Within mBEEF, La2Cu2AlInGa4 (space group No. 25) ((100) in-plane biaxial strain of +1.5%) (remark: doubtful: the cell isn't fully relaxed) is found to have a theoretical VBM–CBM gap of 0.00 eV.
Within PBEsol, MoPd3 (space group No. 194) is found to have an electronic DOS in a window of about ±0.2 eV centered on the Fermi energy of 0.895 states/eV per atom, a Hill shear modulus of 94.38 GPa, a Young's modulus E in the Hill approximation of 250.1 GPa, an elastic tensor component C11 of 386.3 GPa, an elastic tensor component C12 of 185.0 GPa and an elastic tensor component C13 of 146.0 GPa.
La4Hf2O (space group No. 139) was studied in vdW-DF (remark: doubtful: it includes the strain energy of another functional's geometry), where its formation energy per atom equals -0.36 eV atom⁻¹.
Within r2SCAN, M'-lutetium orthotantalate (space group No. 13) ((100) in-plane biaxial strain of +1%) is found to have a longest center-to-vertex distance in the Lu coordination polyhedron of 2.598 Å and a strain perpendicular to the (100) plane of -0.596 %.
VMnCoNi (space group No. 47) was studied in r2SCAN (remark: doubtful: it relaxed to a cell whose proportions differ from the given one's by over 8%), where its formation energy per atom equals -0.19 eV atom⁻¹.
Within SevenNet-l3i5 (machine-learned potential), thallium(I) hexafluoroantimonate (space group No. 148) (remark: without LO-TO splitting) is found to have a highest Γ-point phonon frequency of 605 cm-1.
CoNiB (space group No. 39) ((100) in-plane biaxial strain of +0.75%) was studied in PBEsol, where its electronic DOS in a window of about ±0.4 eV centered on the Fermi energy equals 1.038 states/eV per atom, its largest single-site spin moment (m_max) equals 0.642 μB, its strain energy equals 1.380 meV per atom and its average in-plane normal stress (+ tensile, − compressive) equals 3.478 GPa.
BaAu2As2 (space group No. 11) was studied in r2SCAN, where its average distance from the As site to its first coordination shell equals 2.690 Å.
Zr2TiBi (space group Cmcm) was studied in PBEsol (remark: doubtful), where its cell volume per atom equals 21.7 Å3/atom.
Sr4AuZn3 (space group No. 25) (-3% biaxial (001) strain at constant perpendicular cell length) was studied in vdW-DF-C09, where its electronic DOS in a window of about ±0.2 eV centered on the Fermi energy equals 0.712 states/eV per atom and its average in-plane normal stress (+ tensile, − compressive) equals -3.068 GPa.
Pb3SnTeSSe2 (space group No. 12) was studied in r2SCAN, where its average electron effective mass equals 0.15 m0.
TiNbSb (space group No. 107) was studied in PET-OMat-S (machine-learned potential), where its cell volume per atom equals 18.8 Å3/atom.
Within PET-OMAD-S (machine-learned potential), GaAsAl4N2P4 (space group No. 8) is found to have a bulk elastic modulus of 88 GPa.
CS2 (space group Cmce) (at 3 GPa) was studied in r²SCAN+D3(BJ) (remark: doubtful), where its hole effective mass mh* harmonically averaged over directions equals 0.804 m0.
Mg5PbSSe5 (space group No. 146) was studied in PET-OMAD-S (machine-learned potential), where its formation energy per atom equals -1.07 eV atom⁻¹.
Within SG4, Hf2InTe4 (space group No. 10) is found to have an electronic DOS in a window of about ±0.2 eV centered on the Fermi energy of 0.411 states/eV per atom.
Within HSE06, TiRuAs (space group No. 189) (remark: doubtful: it includes the strain energy of another functional's geometry) is found to have a formation energy per atom of -0.91 eV atom⁻¹.
C6H2B2Cl2Se4 (space group No. 2) (at 2 gigapascals) was studied in r²SCAN+D3(BJ) (remark: doubtful), where its hole effective mass mh* harmonically averaged over directions equals 1.970 m0.
Within WC, Fe2AlSi (space group No. 123) is found to have an electronic DOS in a window of about ±0.2 eV centered on the Fermi energy of 0.905 states/eV per atom and a mean Fermi speed of 2.729 10⁵ m/s.
NbW6Al (space group No. 166) was studied in PBEsol, where its bulk elastic modulus equals 272 GPa.
Within TPSS, Ga2PAs (space group P-3m1) (remark: doubtful: it includes the strain energy of another functional's geometry) is found to have a formation energy per atom of -0.02 eV atom⁻¹.
TiVCr2N4 (space group No. 25) (at 3 gigapascals) was studied in PBEsol+DMFT, where its theoretical VBM–CBM gap equals 0.00 eV.
Experimentally, Sr (Fm-3m) has a bulk modulus of 12 GPa. strontium (space group No. 229) was studied in vdW-DF2, where its bulk elastic modulus equals 17 GPa.
Within HSE06, K2TeF2Cl4 (space group I4/mmm) is found to have a theoretical VBM–CBM gap of 3.55 eV.